Computed values

Crystal & Symmetry & expt. & Theory & Remark & Result \\
\hline
cubic Hf$_7$WO$_{16}$ & Fm$\bar{3}$m, cubic & - & r2SCAN0 & - & maximum on-site magnetic moment 1.11 μ_B; spontaneous magnetization 0.00 T; energy of the lowest non-ferromagnetic order relative to the ferromagnetic state -2 meV per magnetic atom \\
orthorhombic GdPdAl & Pnma, orthorhombic & - & DFT-r2SCAN & - & maximum on-site magnetic moment 7.11 μ_B; spontaneous magnetization 0.00 T; absolute value of the spin polarization at E$_F$ 0.00 %; energy of the lowest non-ferromagnetic order relative to the ferromagnetic state -9 meV per magnetic atom \\
ZrFe3Si2 & C2/m & - & DFT-r2SCAN & - & maximum on-site magnetic moment 2.57 μ_B; spontaneous magnetization 0.00 T; absolute value of the spin polarization at E$_F$ 0.00 %; energy of the lowest non-ferromagnetic order relative to the ferromagnetic state -47 meV per magnetic atom \\
Pr3Si2 & P4/mbm & - & DFT-r2SCAN & 4f moments left out; the magnetic order is undecided & maximum on-site magnetic moment 0.13 μ_B; spontaneous magnetization 0.07 T; absolute value of the spin polarization at E$_F$ 33 % \\
monoclinic Ba$_6$SnO$_2$ & C2/m, monoclinic & - & r2SCAN+rVV10 & the magnetic order is undecided & maximum on-site magnetic moment 0.04 μ_B; spontaneous magnetization 0.05 T; absolute value of the spin polarization at E$_F$ 1 % \\
Sc16Ge15RuO56 & R-3m & - & DFT-r2SCAN & the magnetic order is undecided & maximum on-site magnetic moment 1.19 μ_B; spontaneous magnetization 0.03 T \\
tetragonal Nb$_4$FeSi & P4/mcc, tetragonal & - & r2SCAN+rVV10 & - & maximum on-site magnetic moment 1.82 μ_B; spontaneous magnetization 0.00 T; absolute value of the spin polarization at E$_F$ 0.00 %; energy of the lowest non-ferromagnetic order relative to the ferromagnetic state -18 meV per magnetic atom \\
HoMn2Ge2 & I4/mmm & - & DFT-r2SCAN & 4f moments left out & maximum on-site magnetic moment 3.49 μ_B; spontaneous magnetization 0.00 T; absolute value of the spin polarization at E$_F$ 0.00 %; energy of the lowest non-ferromagnetic order relative to the ferromagnetic state -53 meV per magnetic atom \\
Ho2V2O7 & Fd-3m & - & DFT-r2SCAN & 4f moments left out & maximum on-site magnetic moment 0.83 μ_B; spontaneous magnetization 0.19 T; energy of the lowest non-ferromagnetic order relative to the ferromagnetic state 10 meV per magnetic atom \\
triclinic FeAl$_{15}$Sn$_8$O$_{32}$ & P1, triclinic & - & HSEsol & the magnetic order is undecided & maximum on-site magnetic moment 3.75 μ_B; spontaneous magnetization 0.08 T \\
Ca8In3 & P-1 & - & DFT-r2SCAN & the magnetic order is undecided & maximum on-site magnetic moment 0.10 μ_B; spontaneous magnetization 0.02 T; absolute value of the spin polarization at E$_F$ 38 % \\
tetragonal TiTaSb & I4/mmm, tetragonal & - & DFT-r2SCAN & - & maximum on-site magnetic moment 0.59 μ_B; spontaneous magnetization 0.00 T; absolute value of the spin polarization at E$_F$ 0.00 %; energy of the lowest non-ferromagnetic order relative to the ferromagnetic state -11 meV per magnetic atom \\
rhombohedral Mo$_6$Ni$_7$ & R$\bar{3}$m, rhombohedral & - & DFT-r2SCAN & the magnetic order is undecided & maximum on-site magnetic moment 0.46 μ_B; spontaneous magnetization 0.24 T; absolute value of the spin polarization at E$_F$ 2 %; energy of the lowest non-ferromagnetic order relative to the ferromagnetic state 3 meV per magnetic atom \\
Cr7IrN16 & Amm2 & - & DFT-r2SCAN & - & maximum on-site magnetic moment 1.49 μ_B; spontaneous magnetization 0.07 T; absolute value of the spin polarization at E$_F$ 13 % \\
K8Li8Pb7AlF48 & C2 & - & PBE0 & the magnetic order is undecided & maximum on-site magnetic moment 0.48 μ_B; spontaneous magnetization 0.01 T \\
triclinic Al$_{15}$Sn$_8$MoO$_{32}$ & P1, triclinic & - & DFT-r2SCAN & - & maximum on-site magnetic moment 1.12 μ_B; spontaneous magnetization 0.04 T \\
ilmenite-type NiMnO$_3$ & R$\bar{3}$, rhombohedral & ordered moment = 2.2 μB (for Mn, neutron diffraction), saturation magnetisation = 0.126 T (ilmenite, 298 K) & r2SCAN+U & - & maximum on-site magnetic moment 2.57 μ_B; spontaneous magnetization 0.25 T; energy of the lowest non-ferromagnetic order relative to the ferromagnetic state -62 meV per magnetic atom \\
tetragonal Cd$_4$Zn$_{11}$TiSe$_{16}$ & I$\bar{4}$2m, tetragonal & - & DFT-r2SCAN & the magnetic order is undecided & maximum on-site magnetic moment 1.46 μ_B; spontaneous magnetization 0.03 T; energy of the lowest non-ferromagnetic order relative to the ferromagnetic state 1 meV per magnetic atom \\
orthorhombic Fe$_2$WO$_6$ & Pbcn, orthorhombic & - & DFT-HSE06 & - & maximum on-site magnetic moment 3.98 μ_B; spontaneous magnetization 0.00 T; energy of the lowest non-ferromagnetic order relative to the ferromagnetic state -91 meV per magnetic atom \\
rhombohedral Fe$_6$CoSi & R3m, rhombohedral & - & r2SCAN+rVV10 & - & maximum on-site magnetic moment 2.81 μ_B; spontaneous magnetization 2.13 T; absolute value of the spin polarization at E$_F$ 34 %; energy of the lowest non-ferromagnetic order relative to the ferromagnetic state 48 meV per magnetic atom \\
rhombohedral Mn$_2$NiPtSb$_2$ & R3m, rhombohedral & - & DFT-r2SCAN & - & maximum on-site magnetic moment 3.99 μ_B; spontaneous magnetization 0.86 T; absolute value of the spin polarization at E$_F$ 44 %; energy of the lowest non-ferromagnetic order relative to the ferromagnetic state 131 meV per magnetic atom \\
perovskite GdTiO$_3$ & - & net moment = 1.2 μB/atom (by magnetometry, on a single crystal) & r2SCAN+U & - & maximum on-site magnetic moment 6.83 μ_B; spontaneous magnetization 1.18 T; energy of the lowest non-ferromagnetic order relative to the ferromagnetic state -25 meV per magnetic atom \\
tetragonal Co$_2$PdPt$_3$ & P4/mmm, tetragonal & - & DFT-r2SCAN & - & maximum on-site magnetic moment 2.24 μ_B; spontaneous magnetization 0.79 T; absolute value of the spin polarization at E$_F$ 54 %; energy of the lowest non-ferromagnetic order relative to the ferromagnetic state 13 meV per magnetic atom \\
monoclinic Li$_3$FeCr$_2$O$_6$ & C2/m, monoclinic & - & DFT-r2SCAN & - & maximum on-site magnetic moment 3.88 μ_B; spontaneous magnetization 0.00 T; energy of the lowest non-ferromagnetic order relative to the ferromagnetic state -74 meV per magnetic atom \\
triclinic LiCa$_7$Zr$_8$(BO$_3$)$_{16}$ & P1, triclinic & - & PBE0 & the magnetic order is undecided & maximum on-site magnetic moment 0.47 μ_B; spontaneous magnetization 0.01 T \\
MnAl15Sb12As4 & R3m & - & r2SCAN+rVV10 & - & maximum on-site magnetic moment 4.03 μ_B; spontaneous magnetization 0.05 T; absolute value of the spin polarization at E$_F$ 96 %; energy of the lowest non-ferromagnetic order relative to the ferromagnetic state 30 meV per magnetic atom \\
tetragonal Cs$_2$V$_5$O$_{13}$ & I4mm, tetragonal & - & r2SCAN+U+rVV10 & - & maximum on-site magnetic moment 0.60 μ_B; spontaneous magnetization 0.00 T; energy of the lowest non-ferromagnetic order relative to the ferromagnetic state -6 meV per magnetic atom \\
tetragonal Ba$_{24}$CuSn$_7$O$_{40}$ & I$\bar{4}$, tetragonal & - & DFT-r2SCAN & the magnetic order is undecided & maximum on-site magnetic moment 0.89 μ_B; spontaneous magnetization 0.03 T; absolute value of the spin polarization at E$_F$ 98 %; energy of the lowest non-ferromagnetic order relative to the ferromagnetic state 1 meV per magnetic atom \\
Ba2 F20 Ru1 Zr3 & #1 & - & DFT-r2SCAN & the magnetic order is undecided & maximum on-site magnetic moment 1.13 μ_B; spontaneous magnetization 0.06 T; energy of the lowest non-ferromagnetic order relative to the ferromagnetic state 0.0 meV per magnetic atom \\
rhombohedral MnSc$_{16}$Ge$_{15}$O$_{56}$ & R$\bar{3}$m, rhombohedral & - & DFT-r2SCAN & the magnetic order is undecided & maximum on-site magnetic moment 2.53 μ_B; spontaneous magnetization 0.04 T \\
orthorhombic PtVO$_4$ & Cmmm, orthorhombic & - & DFT-r2SCAN & - & maximum on-site magnetic moment 0.80 μ_B; spontaneous magnetization 0.00 T; energy of the lowest non-ferromagnetic order relative to the ferromagnetic state -19 meV per magnetic atom \\
triclinic Cu$_8$Ti$_{15}$WO$_{40}$ & P1, triclinic & - & DFT-r2SCAN & the magnetic order is undecided & maximum on-site magnetic moment 0.57 μ_B; spontaneous magnetization 0.10 T; absolute value of the spin polarization at E$_F$ 100 %; energy of the lowest non-ferromagnetic order relative to the ferromagnetic state 0.0 meV per magnetic atom \\